{"formula": "molybdic anhydride", "sg": "No. 173", "case": "+2.4% biaxial strain in the (10-10) plane", "xc": "optB88-vdW", "calculated Eg [eV]": 2.34, "measured": "unstrained MoO3 (orthorhombic alpha-MoO3, Pnma): band gap = 3.2 eV"}
{"formula": "Cu3In2PdZr2", "sg": "No. 115", "xc": "HSE06", "calculated Eg [eV]": 0.00}
{"formula": "zirconium tungstate", "sg": "No. 12", "xc": "DD-RSH-CAM", "calculated Eg [eV]": 6.49, "measured": "ZrW2O8 (P213): band gap = 4.0 eV"}
{"formula": "CuHfSc", "sg": "No. 107", "case": "on the lattice of HfTiCu", "xc": "WC", "calculated Eg [eV]": 0.00}
{"formula": "MoPt2Au", "sg": "P4/mmm", "case": "on the lattice of MoPt2Cu", "xc": "HSE12s", "calculated Eg [eV]": 0.00}
{"formula": "BaCdOPo", "sg": "No. 186", "xc": "DD-r2SCANH", "calculated Eg [eV]": 1.94}
{"formula": "Rh3Sb", "sg": "No. 194", "xc": "r2SCAN", "calculated Eg [eV]": 0.00}
{"formula": "lithium indium ditelluride", "sg": "No. 164", "case": "at 6 GPa", "xc": "PBE0+SOC", "calculated Eg [eV]": 1.12, "measured": "LiInTe2 (tetragonal, I-42d) at ambient pressure: band gap = 1.5 eV (direct)"}
{"formula": "Br3Cl2Cs2ITh", "sg": "No. 42", "xc": "HISS", "calculated Eg [eV]": 5.08}
{"formula": "CoLaSn5", "sg": "No. 123", "xc": "LDA", "calculated Eg [eV]": 0.00}
{"formula": "Al3Cu3NbTa", "sg": "No. 99", "case": "-3% biaxial strain in the (001) plane", "xc": "r2SCAN", "calculated Eg [eV]": 0.00}
{"formula": "AlB2N3", "sg": "No. 156", "xc": "LDA", "calculated Eg [eV]": 3.04}
{"formula": "Ge2Sn", "sg": "No. 129", "case": "on the lattice of Ni2Sn", "xc": "SCAN+rVV10", "calculated Eg [eV]": 0.00}
{"formula": "ordered In0.125Ga0.875Sb", "sg": "No. 216", "xc": "HLE16", "calculated Eg [eV]": 0.00}
{"formula": "ordered Hf0.5Zr0.5SnSe2Te2", "sg": "No. 12", "xc": "HSE06+D3(BJ)", "calculated Eg [eV]": 0.00}
{"formula": "Al2AsGaP2", "sg": "No. 44", "xc": "evGW0@r2SCAN", "calculated Eg [eV]": 2.28}